First-principles data

According to PBE+D3(BJ), a sheet of HfZrS4 (C2/m) (2 layers) has an E_vac − E_VBM of 6.35 eV. According to TPSS, the trigonal Cd3Se2Te(11-20) surface (P3m1, no. 156) (4.4 Å film) (remark: doubtful: it includes the strain energy of another functional's geometry) has a specific surface energy of 0.17 J/m^2. At the r²SCAN+D4 level, a neutral vacancy on the S sublattice (V_S) in tetragonal Li3PS4 (I-42m, no. 121) (32-atom cell, from the pure elements) (remark: doubtful: it includes the strain energy of another functional's geometry) shows a formation energy E_f of 2.04 eV. At the DFT-PBE level, a (100) film of Pt2GeSi (about 7 Å thick (on the ordered crystal's own axes), with Ti for the outermost Ge) shows a near-Fermi-level density of states (DOS, window half-width ≈ 0.2 eV) of 0.415 states/eV per atom. According to DFT-r2SCAN, a neutral vacancy on the N sublattice (V_N) (site 1 of 2) in monoclinic Sc4AlInN6 (C2/m, no. 12) (48-atom cell) has a computed largest gap near EF of 1.005 eV and a computed energy of the lowest unoccupied state relative to the highest occupied state of 0.000 eV. At the DFT-PBEsol level, a neutral vacancy on the P sublattice (V_P) (next to 3 Al and 1 Ga) in rhombohedral InGa2AlP4 (R3m, no. 160) (32-atom cell) shows a computed energy of the lowest unoccupied state relative to the highest occupied state of 0.000 eV. According to DFT-PBEsol, orthorhombic Al2GaBNP3 (Amm2, no. 38) has a formation energy from the elements of -0.47 eV/atom. At the DFT-r2SCAN level, the (010) surface of InI (Cmcm) (12.4 Å film) shows an E_vac − E_VBM of 4.87 eV. At the DFT-PBEsol level, F replacing O (F_O) in rhombohedral HfZrCO (R3m, no. 160) (1 in 7) shows a near-Fermi-level density of states (DOS, window half-width ≈ 0.4 eV) of 0.314 states/eV per atom. According to DFT (LDA), the CdI2-type NiTe2(10-10) surface (13.3 Å film) (remark: doubtful) has a near-Fermi-level density of states (DOS, window half-width ≈ 0.2 eV) of 0.593 states/eV per atom. At the rev-vdW-DF2 level, a (11-20) film of HfWC (about 8 Å thick, with Ta for the outermost Hf) shows a work function of 4.11 eV. According to DFT-PBEsol, monoclinic SnSi3O8 (C2, no. 5) has a mean atomic volume of 15.6 Å³ per atom. According to DFT-PBE, a neutral vacancy on the Sb sublattice (V_Sb) (site 2 of 2) in orthorhombic Ga2SbAs (Pmm2, no. 25) (24-atom cell) has a computed energy of the lowest unoccupied state relative to the highest occupied state of 0.000 eV. At the DFT-PBEsol level, Re3MoO12 (P4/mmm) shows a near-Fermi-level density of states (DOS, window half-width ≈ 0.4 eV) of 0.211 states/eV per atom. At the DFT (LDA) level, As substituting for Se in Sn2SeO3 (R-3m) (1 in 4) shows a total magnetic moment per cell of 1 Bohr magnetons and a largest single-site spin moment (m_max) of 0.237 Bohr magnetons. According to DFT-PBE, the orthorhombic Y2AlSi2(100) surface (Immm, no. 71) (10.2 Å film) has an average nearest-neighbor distance ⟨dNN⟩ of 2.685 Å, a film thickness (nucleus to nucleus) of 8.242 Å and a minimum interatomic distance of 2.416 Å. According to DFT-PBE, the tetragonal MgIn(110) surface (P4/mmm, no. 123) (9.3 Å film) has an average nearest-neighbor distance ⟨dNN⟩ of 3.172 Å, a film thickness (nucleus to nucleus) of 7.180 Å and a minimum interatomic distance of 3.165 Å. According to DFT (LDA), the rhombohedral Al2PAs(11-20) surface (R3m, no. 160) (6.0 Å film) has an E_vac − E_VBM of 5.63 eV. According to DFT-PBE, trigonal Cd2SSe (P3m1, no. 156) has a CBM effective mass of 0.09 m0. According to DFT-PBEsol, trigonal Al3As2Sb (P3m1, no. 156) has a cell length a of 4.131 Å, a unit-cell parameter c of 10.14 Å, a mass per unit volume of 3.908 g/cm3, an average nearest-neighbor distance ⟨dNN⟩ of 2.493 Å and a minimum interatomic distance of 2.461 Å. According to DFT-r2SCAN, the cubic MnCo(110) surface (Pm-3m, no. 221) (6.0 Å film) (remark: doubtful) has a work function of 4.44 eV. At the DFT (LDA) level, Ga2AlInO6 (R3) shows a CBM effective mass of 0.25 m0. According to r²SCAN+rVV10, a neutral vacancy on the Ge sublattice (V_Ge) (site 4 of 4) in trigonal GeSi3 (P3m1, no. 156) (48-atom cell) (remark: doubtful: the moment doesn't fit the electron count, so bands are partly filled on this k-mesh) has a computed energy of the lowest unoccupied state relative to the highest occupied state of 0.000 eV. At the DFT-PBEsol level, rhombohedral GaAl4Sb5 (R3m, no. 160) shows a formation energy from the elements of -0.11 eV/atom. At the DFT-r2SCAN level, a neutral Sb-on-P antisite in In4P3Sb (P-43m) (32-atom cell, from the pure elements) shows a formation energy E_f of 0.34 eV. At the DFT-r2SCAN level, the rhombohedral Ba2N(11-20) surface (R-3m, no. 166) (3.9 Å film) shows a computed band gap Eg of 0.00 eV. In experiments on bulk Ba2N (R-3m), the band gap is 0 eV (metallic, no gap). According to rSCAN, monoclinic Ag3Cr3Se2STe3 (Cm, no. 8) has a largest single-site spin moment (m_max) of 3.107 Bohr magnetons. At the LAK level, Se replacing N (Se_N) (site 4 of 6) in trigonal InAl2N3 (P3m1, no. 156) (1 in 18) (remark: doubtful) shows a total magnetic moment per cell of 0.125 Bohr magnetons and a largest single-site spin moment (m_max) of 0.007 Bohr magnetons. According to r²SCAN+D4, a sheet of skippenite (Bi2Se2Te) (3 layers) has an E_vac − E_VBM of 5.80 eV. According to DFT-PBE, the (11-20) surface of SrPbF4 (R-3m) (6.3 Å film) has a specific surface energy of 0.41 J/m^2. According to DFT (LDA), the marcasite-type FeSe2(100) surface (21.2 Å film) (remark: doubtful: it includes the strain energy of another functional's geometry) has a specific surface energy of 1.91 J/m^2. At the PBE+D3(BJ) level, a sheet of 3R-MoSSe (R3m, no. 160) (1 layer) shows a harmonic average of the effective mass of holes over crystal directions of 0.669 m0.